First-principles data

GFN1-xTB (tight binding) gives CdPb3Te4 [Pm-3m] a volume per atom of 29.8 Å^3/atom.
PBE+D3(BJ) gives HgZnSTe [R3m] (at 2 GPa) a volume per atom of 26.0 Å^3/atom.
PET-OMAD-S (machine-learned potential) predicts that RuPdGe2 [Pmc2_1] has a volume per atom of 15.0 Å^3/atom.
PBEsol+D3(BJ) gives 2H-silicon carbide [P6_3mc] (initialized in the wurtzite phase) a volume per atom of 10.2 Å^3/atom. When it is measured, the volume is 10.34 Å³/atom (diffraction).
PET-OMat-S (machine-learned potential) predicts that SnGeSeTe [R3m] has a volume per atom of 28.5 Å^3/atom.
PBEsol predicts that Li2FeCuO4 [I-4m2] (under uniaxial strain of -1.5% in the [001] direction) has a volume per atom of 8.4 Å^3/atom.
PBEsol predicts that Zn6S5Se [P3m1] has a volume per atom of 19.8 Å^3/atom.
SevenNet-0 (machine-learned potential) predicts that Hf3Zr2N5 [C2/m] has a volume per atom of 11.9 Å^3/atom.
SevenNet-l3i5 (machine-learned potential) predicts that Sn2AlBiO6 [Fm-3m] has a volume per atom of 13.1 Å^3/atom.
PET-MAD-S 1.6 (machine-learned potential) gives Sc6GaC2Bi [P4/mmm] (+1% uniaxial strain along [001]) a volume per atom of 18.4 Å^3/atom.
SevenNet-l3i5 (machine-learned potential) gives Li4CaN2 [I4_1/amd] ((001)-plane biaxial strain: -2.4%) a volume per atom of 12.6 Å^3/atom.
PBE+D3 gives rhombohedral antimony ((0001)-plane biaxial strain: -1%) a volume per atom of 31.1 Å^3/atom. As measured, unstrained Sb (R-3m) has a volume of 30.20 Å³/atom (diffraction).
SCAN gives wurtzite cadmium selenide a volume per atom of 28.7 Å^3/atom. When it is measured, the volume is 28.05 Å³/atom (diffraction).
ADP (force field) gives ZrNb5 [P2/m] (under uniaxial strain of +1.5% in the [010] direction) a volume per atom of 18.6 Å^3/atom.
LDA gives NaBiO2 [P6_3/mmc] a volume per atom of 18.5 Å^3/atom. In the lab, NaBiO2 (C2/c) shows a volume of 15.60 Å³/atom (diffraction).
PBE gives Mo6GaAs [Pm-3] a volume per atom of 15.3 Å^3/atom.
PBEsol predicts that Ge5Si [Imm2] (under uniaxial strain of -3% in the [100] direction) has a volume per atom of 22.0 Å^3/atom.
AIREBO (force field) gives diamond (carbon) ((111)-plane biaxial strain: +0.5%) a volume per atom of 5.7 Å^3/atom. Measurements on unstrained C (Fd-3m) find a volume of 5.67 Å³/atom (283 K, diffraction).
MACE-MPA-0+D3(BJ) (machine-learned potential) gives AlB7P8 [P-6m2] (at 2 GPa) (remark: doubtful: it relaxed to a cell whose proportions differ from the given one's by over 8%) a volume per atom of 16.1 Å^3/atom.
PBEsol predicts that TlInS2-III [P63/mmc] has a volume per atom of 23.3 Å^3/atom. When TlInS2 (P63/mmc) is measured, the volume is 23.43 Å³/atom (diffraction).
PET-MAD-S 1.6 (machine-learned potential) gives Sb2AlP2As [P3m1] a volume per atom of 30.4 Å^3/atom.
PBE predicts that ScAl4BN6 [P3m1] has a volume per atom of 10.5 Å^3/atom.
PBE predicts that FeNi [Pm-3m] has a volume per atom of 11.7 Å^3/atom. In the lab, FeNi (P4/mmm) shows a volume of 11.49 Å³/atom (diffraction).
LDA gives indium(III) arsenate [Cmcm] a volume per atom of 12.6 Å^3/atom.
MACE-MPA-0 (machine-learned potential) gives Sr2RuSnO6 [P4/mcc] a volume per atom of 13.2 Å^3/atom.
MACE-MPA-0 (machine-learned potential) gives Pb2SnSeTe2 [Cm] a volume per atom of 32.9 Å^3/atom.
MACE-MPA-0 (machine-learned potential) predicts that AlNbO4 [Pmn21] has a volume per atom of 13.8 Å^3/atom.
PBE gives Mo [Im-3m] a volume per atom of 15.8 Å^3/atom. Experimentally, it has a volume of 15.59 Å³/atom (diffraction).
PET-MAD-S 1.6 (machine-learned potential) gives tetragonal perovskite BTO a volume per atom of 12.9 Å^3/atom. As measured, it has a volume of 12.86 Å³/atom (diffraction).
LDA predicts that Ta3NbS10 [Pm] has a volume per atom of 23.4 Å^3/atom.
PBEsol predicts that Zr4MoN5 [R-3m] has a volume per atom of 11.4 Å^3/atom.
SevenNet-0 (machine-learned potential) predicts that BaSrHfNbO6 [Pmmm] has a volume per atom of 14.3 Å^3/atom.